Calculated properties

LiLaPo2 (P3m1, #156)
functional: r²SCAN+rVV10
theoretical density: 6.39 g cm⁻³
crystal binding energy relative to isolated atoms: 3.98 eV/atom

Cu5Zn4Ga (P4/nmm, #129)
functional: r²SCAN, for the best-conducting or the mean polarisation
lowest plasmon resonance energy (max-conductivity or avg. polarization): 14.07 eV

Ra2ZrTe4 (I4/mmm, #139)
functional: r²SCAN+rVV10
V/N: 39.8 Å^3/atom

NaDyTi2O6 (P21/m)
functional: r²SCAN, of the electrons alone, at long wavelengths
refractive index: 2.382
optical birefringence: 0.159

Sr2SnSe4 (Ama2)
functional: r²SCAN+rVV10
formation enthalpy: -1.47 eV/atom

K2H (P-3m1, #164)
functional: r²SCAN+rVV10
net magnetic moment μ: 0.00 μB per atom

SrYPt2Sb2 (P-3m1, #164)
functional: PBEsol
theoretical density: 9.29 g cm⁻³
density of states at the Fermi level: 0.52 per eV per atom

RhTh2N2 (I4/mmm)
functional: r2SCAN
e-ph-limited resistivity at 300 K, minimised over current direction: 10.41 μΩ·cm
resistivity anisotropy ρ_max/ρ_min: 7.92
r2SCAN electron-phonon resistivity at 77 K in the Ziman approximation: 1.88 μΩ·cm
phonon-limited (1/ρ)(dρ/dT) at T = 300 K from r2SCAN: 0.40 % per K
electron transport lifetime τtr at 300 K (Drude model, r2SCAN): 17.9 fs
ħω_p (r²SCAN): 4.31 eV

K3RhGe (P2_1/m, #11)
functional: r2SCAN
formation enthalpy: -0.27 eV/atom

VSb (Cmcm, #63)
functional: r²SCAN+rVV10
largest atomic magnetic moment: 2.17 μ_B
magnetic polarization J: 0.00 T
absolute spin polarisation at the Fermi level: 0.0 %
magnetic energy difference ΔE = E_other − EFM (lowest-energy other order): -194 meV per magnetic atom

Th2BeAl2Ge (Imm2, #44)
functional: r2SCAN
V/N: 21.5 Å^3/atom

KZn4AsP2 (R-3m, #166), temperature: 300, doping: 20
functional: scattering in proportion to the density of states in r²SCAN with spin-orbit coupling
Seebeck coefficient at 300 K and an electron concentration of 10²⁰ cm⁻³ with a scattering rate proportional to the density of states: -177 uV/K
thermopower at p = 10²⁰ cm⁻³ and T = 300 K with a scattering rate proportional to the density of states: 59 uV/K

ZnIn2I4 (P2_1, #4)
functional: r2SCAN
V/N: 40.5 Å^3/atom

YGeI (P-3m1, #164), compare: mixture
functional: PBE
electronic band gap at the PBE level: 0.00 eV

SrZnGeO4 (I-4, #82)
functional: HSE06
net magnetic moment μ: 0.00 μB per atom

CdSb2S3I2 (C2/m, #12)
functional: r²SCAN+D4
V/N: 30.0 Å^3/atom

HfZrSeS5 (Pm, #6), pH: 7
functional: a Pourbaix diagram (r²SCAN+rVV10, with tabulated energies of ions and oxides)
aqueous decomposition free energy ΔG_pbx at 1.23 V and pH 7: 5.82 eV/atom
mole fraction of constituent elements other than O and H leached or evolved as gas at 1.23 V, pH 7: 75 %
volume ratio of oxygen-containing solid products to the parent phase at pH 7 and 1.23 V: 0.4

Ag2ZnP2O7 (P4_2/mnm, #136)
functional: HSE06
calculated direct band gap: 4.04 eV

KNa2BP2 (I4/mmm)
functional: the Bethe-Salpeter equation (on r²SCAN's bands)
Bethe-Salpeter binding energy Eb of the first singlet exciton: 0.754 eV
splitting between the lowest singlet and the lowest bright exciton: 624 meV
energy of the first non-dark singlet exciton relative to the lowest singlet: 590 meV
ΔEST: 296.6 meV

Lu7Te (Cmcm, #63)
functional: r²SCAN+rVV10
degree of current spin polarization (negative when minority-spin dominated): 0.0 %
rms electron velocity at the Fermi level: 2.24 10⁵ m/s
minimum plasma frequency over all directions: 1.27 eV
ρ0λ: 28.0 10⁻¹⁶ Ω m²
ρ0λ along the optimal transport axis: 13.2 10⁻¹⁶ Ω m²
ρ0λ along the worst transport axis: 64.6 10⁻¹⁶ Ω m²

AsTeI (Pnma)
functional: r²SCAN+D4
V/N: 32.3 Å^3/atom

Li2RuF (R-3m, #166)
functional: r2SCAN
largest atomic magnetic moment: 0.76 μ_B
absolute spin polarisation at the Fermi level: 16 %

Ca2Mg(BO3)2 (C2/m, #12)
functional: r2SCAN
formation enthalpy: -3.05 eV/atom

ScI3 (R-3)
functional: the Bethe-Salpeter equation (on r²SCAN's bands)
total oscillator strength of the lowest bright exciton: 0.44 per nm³
ΔEST: 27.4 meV
oscillator strength of the first bright exciton along its strongest polarization direction: 0.7 per nm³
Bethe-Salpeter binding energy Eb of the first singlet exciton: 0.659 eV
splitting between the lowest singlet and the lowest bright exciton: 46 meV